Simulation summary

- cubic HfZr₃P₄ (space group Pm-3m): r2SCAN electric field gradient Vzz at Hf 0.00 ×10²¹ V/m², electric field gradient Vzz at Zr -0.22 ×10²¹ V/m², Zr quadrupolar asymmetry parameter ηQ 0.00, Zr NQCC (absolute value) 0.944 MHz, highest ν_NQR(Zr) 0.283 MHz
- LaMn4As12 (space group Im-3): r2SCAN average volume per atom 19.2 Å3/atom
- tetragonal NiAuGa₄ (space group P4/mmm): r2SCAN PDOS(EF) of nickel 3d orbitals per eV per atom of Ni 0.32, PDOS(EF) of gold 5d orbitals per eV per atom of Au 0.077, PDOS(EF) of gallium 4s orbitals per eV per atom of Ga 0.055, PDOS(EF) of gallium 4p orbitals per eV per atom of Ga 0.29
- monoclinic C₆H₁₀Cl₂Cu₂N₂O₂ (space group C2/c): r2SCAN+rVV10 electric field gradient Vzz at Cl -8.50 ×10²¹ V/m², Cl quadrupolar asymmetry parameter ηQ 0.35, Cl NQCC (absolute value) 16.8 MHz, highest ν_NQR(Cl) 8.56 MHz
- CaBi2FeO6 (space group R3): HSE06 theoretical E_gap 1.08 eV
- monoclinic Sc₆N₂S (space group C2/m): r2SCAN modulus of rigidity 40.0 GPa, Young's modulus E 104 GPa, Poisson coefficient 0.30, mass per unit volume 3.45 g/cm3, B 85.8 GPa, universal elastic anisotropy index 4.0
- Y4SbP2 (space group Cmcm): r2SCAN+rVV10 enthalpy of formation -1.50 eV atom⁻¹
- C4H7N9 (space group P21/c): r2SCAN+rVV10 average volume per atom 9.2 Å3/atom [measured: volume 9.83 Å³/atom (200 K, diffraction)]
- monoclinic Mg₂FeTaO₆ (space group P2₁/m): r2SCAN+U pressure coefficient of the band gap dE_g/dP -0.3 meV/GPa, theoretical band gap volume deformation potential 0.05 eV, theoretical V(∂Eg^dir/∂V) -0.21 eV, d ln M/d ln V 0.06, B 183 GPa
- tetragonal YPd₂Al₂ (space group I4/mmm): r2SCAN shortest Pd–Al bond length 2.51 Å, shortest Y–Pd bond length 3.17 Å
- CaCu(CO3)2 (space group P-1): r2SCAN modulus of rigidity 36.6 GPa, Young's modulus E 95.6 GPa, Poisson coefficient 0.31, mass per unit volume 3.43 g/cm3, B 71.5 GPa, universal elastic anisotropy index 2.4
- triclinic C₂₈H₁₂F₂I₂N₄S₁₂ (space group P-1): r2SCAN+rVV10 net magnetic moment μ 0.01 μ_B/atom
- monoclinic PbMgCo₂F₈ (space group P2/m): r2SCAN+U shifted to the HSE06 gap photon energy at which the direct absorption coefficient reaches 1 μm⁻¹ 5.37 eV, theoretical absorption onset relative to the band gap 0.44 eV, photon energy at which the direct absorption coefficient reaches 10 μm⁻¹ 6.26 eV, direct-transition absorption coefficient α(589 nm) 0.00 per μm, maximum theoretical PV efficiency for a 0.5-micrometer-thick absorber (direct absorption only) 0.0 %
- rhombohedral Cd₂MnPuO₆ (space group R-3): r2SCAN+U Mn-site μ_spin magnitude (incl. SOC) 2.77 Bohr magnetons, Pu-site μ_spin magnitude (incl. SOC) 3.33 Bohr magnetons, total spin magnetic moment with spin-orbit coupling 6.84 μB per formula unit
- hexagonal YNb₆Sn₆ (space group P6/mmm): r2SCAN PDOS(EF) of yttrium 4d orbitals per eV per atom of Y 0.11, PDOS(EF) of niobium 4d orbitals per eV per atom of Nb 0.27, PDOS(EF) of tin 5s orbitals per eV per atom of Sn 0.009, PDOS(EF) of tin 5p orbitals per eV per atom of Sn 0.064
- tetragonal Ac₃I₂O₁₀ (space group I4/mmm): HSE06 theoretical Eg (direct) 2.35 eV